DFT results

Q: What does r2SCAN give for alpha-quartz-type GaAsO4 (P3121)?
A: The cell volume per atom is 13.8 A^3/atom.
When it is measured, the volume is 13.63 Å³/atom (293 K, diffraction).

Q: What does PET-OMAD, harmonic, on a structure that the potential relaxed and DFT didn't give for tetragonal barium tungsten oxide (remark: without LO-TO splitting)?
A: The highest phonon wavenumber at q = 0 (without LO–TO splitting) is 910 cm^-1.
As measured, it has a highest zone-centre phonon of 926 cm⁻¹ (scheelite, single crystal, 300 K, Raman scattering).

Q: What does HSE06 give for calcium zinc nitride (CaZn2N2) (P-3m1)?
A: The cell volume per atom is 12.3 A^3/atom.

Task: estimate the B3LYP result for europium diselenide (EuSe2) (I4/mcm).
Answer: ΔH_f -1.50 eV atom⁻¹

Task: estimate the r²SCAN, with HSE06's ε∞ result for orthorhombic thulium orthoferrite.
Answer: static dielectric constant 28.4

Task: estimate the revPBE result for Ga2SnGeS6 (Fdd2).
Answer: computed energy gap 0.97 eV

Task: estimate the r2SCAN result for KFeO2 (Pbca).
Answer: cell length a 5.560 angstrom, unit cell dimension b 11.167 angstrom and unit cell dimension c 15.913 angstrom
In experiments on KFeO2 (Pbca), a = 5.6, b = 11.26, c = 15.941 Å (320 K, neutron powder diffraction, on the paper's own axes).

Q: What does revPBE+D3 give for CuBaSeF (P4/nmm)?
A: The cell length a is 4.180 angstrom and the unit cell dimension c is 9.123 angstrom.
In experiments on it, a = 4.239, c = 9.122 Å.

Q: What does BEEF-vdW give for β-lithium metagallate?
A: The incompressibility is 87 GPa.

Task: estimate the BEEF-vdW result for WAl4 intermetallic (Cm).
Answer: cell volume per atom 16.1 A^3/atom

Q: What does HSE06 give for tetragonal AuCsBr3 perovskite (structure from r2SCAN with the rVV10 vdW correction)?
A: The computed energy gap is 0.73 eV.
In experiments on it, the band gap is 1.6 eV (optical measurement).

Task: estimate the HISS result for ZnB12O24H10 (P2_1/c) (structure from r2SCAN with the rVV10 vdW correction).
Answer: computed energy gap 8.92 eV

Task: estimate the MS2 result for rock-salt lanthanum monotelluride.
Answer: elastic modulus C33 155 GPa, elastic modulus C44 8.1 GPa and elastic modulus C66 8.1 GPa

Task: estimate the LDA result for rock-salt barium monosulfide.
Answer: incompressibility 51 GPa
In the lab, it shows a bulk modulus of 55.6 GPa.

Task: estimate the vdW-DF3-opt2 result for HfB2O5 (P2_1/c).
Answer: isotropic modulus of rigidity 143 GPa, isotropic Young's modulus 355 GPa, ν_iso 0.245, elastic modulus C11 403 GPa, elastic modulus C12 144 GPa and elastic modulus C13 110 GPa

Q: What does HSE06 give for CsCl-type ZnTm?
A: The cell length a is 3.526 angstrom.
In experiments on ZnTm (Pm-3m), a = 3.51 Å.

Task: estimate the PBE+D3 result for Be3Mn4Si3O12S (P-43n) (remark: D3 may have made this false).
Answer: spin magnetic moment μ_S on the manganese atom 3.90 μ_B

Task: estimate the optB86b-vdW result for spessartine (Al2Mn3Si3O12) (remark: in its own antiferromagnetic order).
Answer: net spin moment 0.00 Bohr magnetons per atom

Task: estimate the revPBE result for NaCl-type ytterbium monoarsenide.
Answer: net spin moment 0.00 Bohr magnetons per atom

Q: What does revPBE+D3 give for double perovskite EuBa2SbO6 (remark: in its own antiferromagnetic order)?
A: The net spin moment is 0.00 Bohr magnetons per atom.

Task: estimate the revTPSS result for nickelous oxide (NiO) (Fm-3m) (remark: without LO-TO splitting).
Answer: highest phonon wavenumber at q = 0 (without LO–TO splitting) 389 cm^-1
When it is measured, the highest zone-centre phonon is 399 cm⁻¹ (at room temperature, by infrared reflectivity, on a single crystal).

Q: What does r²SCAN0 give for zinc-blende gallium(III) antimonide (structure from r2SCAN with the rVV10 vdW correction)?
A: The computed energy gap is 1.64 eV.
In experiments on it, the band gap is 0.8 eV (80 K, optical absorption edge).

Task: estimate the r2SCAN result for Ce3Ga3Ge2O10S3 (P-62c).
Answer: cell length a 10.140 angstrom and unit cell dimension c 7.394 angstrom

Task: estimate the vdW-DF3-opt2 result for CsCl-type caesium auride.
Answer: ΔH_f -0.36 eV atom⁻¹

Q: What does optB88-vdW give for diiridium trisulfide (Ir2S3) (Pbcn)?
A: The cell length a is 8.563 angstrom, the unit cell dimension b is 6.080 angstrom and the unit cell dimension c is 6.218 angstrom.

Task: estimate the G₀W₀@PBE result for KZn4B3O9 (P2/c) (structure from r2SCAN relaxation).
Answer: computed minimum vertical gap between the valence and conduction bands 5.69 eV

Q: What does PBE+D3 give for ZrAu2 (I4/mmm)?
A: The net spin moment is 0.00 Bohr magnetons per atom.

Q: What does r2SCAN give for α-gallium mononitride (remark: of the electrons alone, at long wavelengths)?
A: The refractive index n is 2.33 and the birefringence is 0.0345.
Experimentally, GaN (P63mc) has a refractive index of 2.5 (298 K).

Q: What does PBE give for barium chromate(V) (Ba3Cr2O8) (R-3m)?
A: The cell volume per atom is 16.1 A^3/atom.
When it is measured, the volume is 15.74 Å³/atom (diffraction).

Q: What does r²SCAN+D3 give for γ′-trinickel aluminide?
A: The spin magnetic moment μ_S on the nickel atom is 0.36 μ_B.
When it is measured, the ordered moment is 0.075 μB (cubic Cu3Au type (L1_2), for Ni, magnetisation).

Task: estimate the PBEsol+U result for green phase CuDy2BaO5 (geometry optimized at the r²SCAN-D4 level) (remark: on the structure from r²SCAN+D4).
Answer: ε_∞ 5.22

Task: estimate the HSE06+D3 result for CaI2 (P-3m1).
Answer: cell length a 4.410 angstrom and unit cell dimension c 6.789 angstrom
When it is measured, a = 4.48, c = 6.96 Å (diffraction).